Simulation summary

AK13 run on B-Ta2O5 in C2/c finished: theoretical lowest direct band-gap energy E_dir = 3.858 eV [experiment: Ta2O5 (Amm2): band gap 4.0 eV (powder, diffuse reflectance)]
r2SCAN+D3(BJ) run on C6H15Cl3CuN2O in Pna2_1, at 1.5 GPa finished: net magnetization = 0.04 Bohr magnetons per atom
r2SCAN50 run on ordered In0.5Ga0.5BAs2 in P1 finished: theoretical lowest direct band-gap energy E_dir = 2.982 eV
r²SCAN run on Al8PtAgGd2Ge4 in C2/m finished: electronic density of states near the Fermi level (within about 0.4 eV) = 0.196 states/eV per atom, spin polarization near E_F = 8.03 %, largest single-site spin moment (m_max) = 7.104 μ_B
MS0 run on ZrSc2MgO6 in R3 finished: E_form = -3.56 eV per atom
LDA run on ZnCd2Mg3Te6 in P-4m2 finished: theoretical lowest direct band-gap energy E_dir = 1.241 eV
SevenNet-0 (machine-learned potential) run on Ag2CaSi2 in I4/mmm, -1.2% biaxial strain in the (100) plane finished: E_strained − E_unstrained = 2.000 meV/atom, mean in-plane stress σ_∥ (positive = tensile) = -1.419 GPa
PBEsol run on ZnCdSiO4 in P2/m finished: E_form = -1.86 eV per atom
GW (G₀W₀@r2SCAN) run on RuO4 in C2/c finished: theoretical lowest direct band-gap energy E_dir = 5.654 eV
PBEsol run on Ga2AlB2As5 in P1 finished: energy relative to the Cm ordering with 42% unlike pairs = -2.563 meV/atom
PBEsol run on Zn2Cd3MgSe6 in Cm, -1% biaxial strain in the (001) plane finished: CBM effective mass = 0.09 m_e
PBEsol run on CaF2 in Fm-3m, -1.5% biaxial strain in the (110) plane finished: average volume per atom = 13.0 Å³ per atom [experiment: unstrained CaF2 (Fm-3m): volume 13.50 Å³/atom (100 K, diffraction)]
r²SCAN run on TiLaO3 in P3m1 finished: density = 5.888 g/cm3, average distance from each atom to its closest neighbor = 2.170 angstrom, cell length a = 3.643 angstrom, lattice constant c = 5.759 angstrom, average distance from the Ti site to its 4 nearest neighbors = 2.078 angstrom
rigid-ion Morse (force field) run on monoclinic ZrO2 in P2_1/c finished: average volume per atom = 11.8 Å³ per atom [experiment: volume 11.70 Å³/atom (diffraction)]
PET-OMAD-S (machine-learned potential) run on Ti6CrSb2 in Amm2, at 3 GPa finished: average volume per atom = 16.7 Å³ per atom
BLYP run on Pb3SnSSe3 in I4mm finished: average volume per atom = 31.5 Å³ per atom
r²SCAN run on IrCsS2 in P6_3/mmc finished: bulk modulus K = 76 GPa
PET-OMat-S (machine-learned potential) run on Be4CdSnS6 in P2/m (remark: doubtful: it relaxed to a cell whose proportions differ from the given one's by over 8%) finished: min. optical phonon freq. at Γ (imag. as negative) = -239.5 cm-1
HSE06 run on In4SrAs2 in C2/m (remark: doubtful: it includes the strain energy of another functional's geometry) finished: E_form = -0.31 eV per atom
TPSS run on Al3Ga2Sc3P8 in Cmm2, +0.8% biaxial strain in the (001) plane finished: CBM effective mass = 0.36 m_e
r²SCAN run on InBa2Te4 in P2_1/m, +1% biaxial strain in the (001) plane finished: cell length a = 8.454 angstrom, b = 6.903 angstrom, lattice constant c = 9.883 angstrom, density = 5.431 g/cm3, average distance from each atom to its closest neighbor = 3.008 angstrom, shortest Ba–X distance (X in the first shell) = 3.559 angstrom
PBEsol run on Ga5Ni2Sr in Immm finished: E_form = -0.47 eV per atom
r2SCAN+rVV10 run on SnZn2C2 in Imm2 finished: theoretical band gap = 0.00 eV
PBEsol+DMFT run on NiRh4Sr2P3 in P-4m2 finished: maximum long-time d-shell magnetic moment in the paramagnetic phase = 0.235 μ_B, largest instantaneous d-shell magnetic moment = 1.186 μ_B, quasiparticle mass enhancement factor m*/m_b = 1.337
PET-MAD-S 1.6 (machine-learned potential) run on ZnSr2Ba2 in I4/mmm finished: average volume per atom = 48.1 Å³ per atom
HISS run on Hf2Co4MgZn in Amm2 finished: average volume per atom = 13.6 Å³ per atom
HISS run on Pt7Rh2 in Fmmm finished: theoretical band gap = 0.00 eV
PBEsol run on Cu4Al2InBS8 in C2 finished: theoretical band gap = 1.32 eV
HSE06+BSE run on VBi2AsO8 in I-4 finished: binding energy of the first direct exciton = 0.540 eV, excitation energy of the lowest-lying bright excitonic state = 3.200 eV, strong optical absorption onset E_onset at 10 μm⁻¹ = 3.061 eV, power reflection coefficient at 589 nm = 19.15 %, real part of the complex refractive index at 589 nm = 2.556
PBEsol+SOC run on Cr2Ti3C2N3 in I4mm finished: net magnetization = 0.33 Bohr magnetons per atom
MS-PBEl run on RuMn3Ti4 in Pmmm finished: electronic density of states near the Fermi level (within about 0.2 eV) = 0.820 states/eV per atom, spin polarization near E_F = -67.04 %, largest single-site spin moment (m_max) = 1.143 μ_B
r2SCAN+rVV10 run on CaPbTl2Se2Br2 in R3m finished: cell length a = 4.286 angstrom, lattice constant c = 47.85 angstrom, density = 6.372 g/cm3, average distance from each atom to its closest neighbor = 3.024 angstrom, shortest Pb–X distance (X in the first shell) = 2.992 angstrom, distance from lead to the furthest atom in its first coordination sphere = 3.131 angstrom